Computed values

LuBaO₆Br [P312] | PBEsol+D3 | average volume per atom: 15.5 A^3/atom
TiSnO4 [I-4m2], +4.5% biaxial strain in the (001) plane | PET-OMAD-S+D3(BJ) (machine-learned potential) | average volume per atom: 12.9 A^3/atom
Zn₆SeTe₃S₂ [C2] | PBEsol | average volume per atom: 19.7 A^3/atom
CuLaSi₃ [Fmm2] | HSE03 | average volume per atom: 17.8 A^3/atom
CdTe [P4₂/mnm] | Stillinger-Weber (force field) | average volume per atom: 36.8 A^3/atom [experimental value: CdTe (F-43m): volume 34.01 Å³/atom (diffraction)]
N₃Cl [Cmc2₁] | r2SCAN+D3(BJ) (remark: doubtful) | average volume per atom: 17.0 A^3/atom
TiV2Mo9 [Immm] | WC | average volume per atom: 15.0 A^3/atom
HgMg2S2Te [P3m1] | HSE06 | average volume per atom: 26.9 A^3/atom
InCu₄Au [F4̄3m] | LDA | average volume per atom: 13.4 A^3/atom
RbAgI2O6 [Pm] | r2SCAN | average volume per atom: 18.5 A^3/atom
ordered Ge₀.₃₇₅Si₀.₆₂₅ [R3m], -0.8% uniaxial deformation along [0001] | optPBE-vdW | average volume per atom: 21.6 A^3/atom
Pt₂TiSc [Pmma] | PBEsol | average volume per atom: 16.2 A^3/atom
FeLiO₂ [P2/c] | PET-OMat-S (machine-learned potential) | average volume per atom: 9.4 A^3/atom
GaHgPdBa [R3m] | PET-MAD-S 1.6 (machine-learned potential) | average volume per atom: 25.8 A^3/atom
ordered Ga₀.₅Al₀.₅N [P4/nmm], +1.6% (001) biaxial strain | PBEsol | average volume per atom: 9.0 A^3/atom
PbHg₂GeP₄ [I4̄] | LDA | average volume per atom: 23.4 A^3/atom
NbAu₃SeTe₃ [R3m] | LDA | average volume per atom: 27.9 A^3/atom
In₂S₂Se [I4₁md] | r2SCAN+D3(BJ) | average volume per atom: 30.2 A^3/atom
AlZn₃Cd₂ [R3̄m] | vdW-DF-cx | average volume per atom: 17.6 A^3/atom
MgZn4Se2Te3 [I-4m2], +1.2% uniaxial strain along [001] | SevenNet-l3i5 (machine-learned potential) | average volume per atom: 28.0 A^3/atom
MoReS₃Te [P3m1], pressure: 1.5 GPa | r2SCAN+D3(BJ) | average volume per atom: 18.6 A^3/atom
Al3PAs2 [Imm2] | LDA | average volume per atom: 21.4 A^3/atom
MgCaSrPAs [Cmc2₁], pressure: 0.5 GPa | LDA | average volume per atom: 24.1 A^3/atom
La₃CdO [Pm3̄m], +2% uniaxial deformation along [110] | HSE12s | average volume per atom: 26.8 A^3/atom
NbPd2Cu [P4/mmm] | HSE06 | average volume per atom: 15.0 A^3/atom
MgCaSe₂ [R3̄m] | r2SCAN | average volume per atom: 23.2 A^3/atom
Cd₃S₂Se [P6₃mc] | BEEF-vdW | average volume per atom: 27.9 A^3/atom
zinc blende ZnSe | r2SCAN+D3(BJ) | average volume per atom: 22.4 A^3/atom [experimental value: volume 22.55 Å³/atom (diffraction)]
RhTi₂ [I4/mmm], +1% (100) biaxial strain | AM05 | average volume per atom: 15.0 A^3/atom
ordered Si₁.₅Ge₀.₅C [I4̄m2], -3% (100) biaxial strain | PBEsol | average volume per atom: 12.8 A^3/atom
hcp Fe [P6₃/mmc] | MACE-MPA-0 (machine-learned potential) | average volume per atom: 10.1 A^3/atom [experimental value: Fe (Im-3m): volume 11.64 Å³/atom (10 K, diffraction)]
Li₂AgNa₃Sb₂ [P3m1] | PBEsol | average volume per atom: 23.3 A^3/atom